Calculated properties

V7In (I4/mmm)
functional: r2SCAN meta-GGA
D_calc: 6.58 g/cm^3
cohesive energy: 4.40 eV per atom
density of states at the Fermi level: 0.65 per eV per atom

PbMg15Se8S8 (Fmm2)
functional: r2SCANh
atomic volume: 25.0 Å³ per atom

TiSnO4 (Cmmm)
functional: HSE06 hybrid DFT
calculated minimum direct band gap: 3.40 eV

(010) Bi12MnIn3O28 surface (P1)
functional: r2SCAN meta-GGA
surface energy γ: 0.68 J/m2

(010) Ti3Bi surface (Cmcm)
functional: r2SCAN meta-GGA
adsorption energy E_ads of H at the r2SCAN level: -1.18 eV
adsorption energy E_ads of N at the r2SCAN level: -3.66 eV
r2SCAN adsorption energy of H relative to that of N: 2.48 eV

HgMoO4 (C2/c)
functional: r2SCAN meta-GGA
D_calc: 7.24 g/cm^3
energy relative to competing phases: -63 meV/atom
cohesive energy: 4.49 eV per atom

Cu8Ga7SbO16 (P1)
functional: r2SCAN meta-GGA
calculated band-gap energy: 0.68 eV

La2AlGe2 (C2/c)
functional: r2SCAN meta-GGA
atomic volume: 24.6 Å³ per atom

Hf2ZrN2 (R-3m), O_i center
functional: r2SCAN meta-GGA
binding energy of an extra oxygen atom to the host lattice: 4.85 eV
volume occupied by a single inserted O atom: 0.0 Å³
difference in total cell magnetic moment (with minus without one interstitial O atom): 0.00 μ_B

beta-gallium(III) selenide
functional: r2SCAN meta-GGA
calculated minimum direct band gap: 1.59 eV
lab value: band gap 1.98 eV (β, 300 K, electrical)

(010) Au2GeO3 surface (P2_12_12_1)
functional: r2SCAN meta-GGA
remark: perhaps lowered by a distortion
surface energy γ: 0.60 J/m2

Sr3MoO6 (R-3)
functional: HSE06 hybrid DFT
calculated band-gap energy: 3.92 eV

(301) YRhO3 surface (Pnma)
functional: r2SCAN meta-GGA
remark: may be polar
surface energy γ: 1.96 J/m2

calcium manganite (CaMnO3) (R-3)
functional: r2SCAN meta-GGA
largest site-resolved magnetic moment: 2.51 μ_B
saturation magnetization: 0.00 T
ferromagnetic stabilization energy relative to the lowest competing magnetic order: -39 meV per magnetic atom
lab value: CaMnO3 (perovskite, Pnma): ordered moment 2.7 μB (for Mn, 97% of Mn as Mn4+)

TiTe5 (Cmcm)
functional: r2SCAN+D4
atomic volume: 32.3 Å³ per atom

L12 ZrAl3 (Pm-3m)
functional: r2SCAN meta-GGA
enthalpy of formation: -0.50 eV per atom
lab value: ZrAl3 (D023 tetragonal (tI16), I4/mmm): formation enthalpy -206.4 kJ/mol, or -0.5348 eV/atom (298 K, solution calorimetry in liquid Al)